| Crystal | Space group | Case | Functional | Result | experimental value |
|---|---|---|---|---|---|
| BaHBr | P4/nmm | - | MACE-MPA-0 (machine-learned potential) | volume per atom 25.6 Å3/atom | volume = 25.30 Å³/atom (diffraction) |
| TiPtSe2Te2 | P-3m1 | at 2 GPa | hybrid DFT (HSE06) | max. atomic spin moment m_s 0.257 μB | - |
| Co2Cu intermetallic | P-3m1, #164 | biaxially strained by +3% in the (0001) plane | DFT (PBEsol) | total magnetic moment per atom 1.08 Bohr magnetons per atom | - |
| BiOI | - | sheet | DFT-LDA | VBM depth below vacuum 6.43 eV | - |